Formula  Symmetry  Case  Functional  E$_{form}$ [eV atom⁻¹]  experiment
CuMgAuGeTe$_4$  #82  -  HSE06+D3  -0.26  -
Al$_9$Sb$_7$Te$_3$  #8  no spin  r2SCAN+rVV10  -0.29  -
CaLaSe$_2$  #123  -  DFT (r2SCAN)  -2.24  -
Cs$_2$NaAcF$_6$  #225  -  DFT (r2SCAN)  -3.52  -
hexagonal C40 titanium disilicide  -  -  DFT (r2SCAN)  -0.50  TiSi2 (Fddd): formation enthalpy -171 kJ/mol (solute-solvent drop calorimetry)
HfW$_3$  #71  -  DFT (r2SCAN)  0.05  -
AlN₅P₂Zn  Cm  -  DFT (r2SCAN)  -0.67  -
CdGaSbS  I212121  -  DFT (r2SCAN)  -0.41  -
Ba$_2$PbTiO$_6$  #194  -  DFT (r2SCAN)  -2.64  -
Ba2PbSe  Cmcm  -  r2SCAN+rVV10  -1.54  -
B₆Ti₄Zn  Cmmm  -  DFT (r2SCAN)  -0.95  -
aluminium antimonide  -  -  HSE06+D3  -0.18  formation enthalpy -50.2 kJ/mol, or -0.26 eV/atom (zincblende, 300 K)
Mg$_2$RhIrIn$_2$  #134  -  DFT (LDA)  -0.40  -
Fe$_5$O$_7$  #216  -  r2SCAN+U  -1.51  -
CeB  #63  -  r2SCAN+rVV10  -0.34  -
rhombohedral bismuth(III) telluride  #166  -  vdW-DF-cx  -0.22  formation enthalpy -79.21 kJ/mol, or -0.1642 eV/atom (powder, 298 K, EMF of concentration cells)
Sb$_2$SiO$_5$  #36  -  r2SCAN+rVV10  -2.01  -
Na$_{14}$Ho$_{13}$F$_{53}$  #1  -  r2SCAN0  -4.08  -
Ba$_3$Al$_4$O$_9$  #2  -  DFT (r2SCAN)  -3.27  -
Cu3GaSe4  Pmn21  -  DFT (r2SCAN)  -0.39  -
Ti3Ru3AsP2  P3  -  DFT (r2SCAN)  -0.99  -
In$_2$P$_3$N$_7$  #113  -  DFT (r2SCAN)  -0.42  -
LiGaWMo$_2$O$_8$  #36  -  hybrid DFT (HSE06)  -2.00  -
TlCoTe$_2$  #164  -  DFT (r2SCAN)  -0.17  -
spinel magnesium cobaltite  -  -  r2SCAN+U+rVV10  -1.77  -
LiAl3B8  P6/mmm  -  DFT (r2SCAN)  -0.13  -
KGaAl$_2$SnP$_4$  #156  -  r2SCAN+rVV10  -0.56  -
CsMoOBr$_2$F$_3$  #12  -  rev-vdW-DF2  -2.04  -
Sr$_3$SnS  #62  -  DFT (r2SCAN)  -1.39  -
FeCoPt  #74  -  DFT (r2SCAN)  -0.17  -
Hf4Te3Se5  Pm  -  DFT (r2SCAN)  -1.35  -
CuAl$_3$Sb$_2$Te$_2$  #115  -  DFT (r2SCAN)  -0.34  -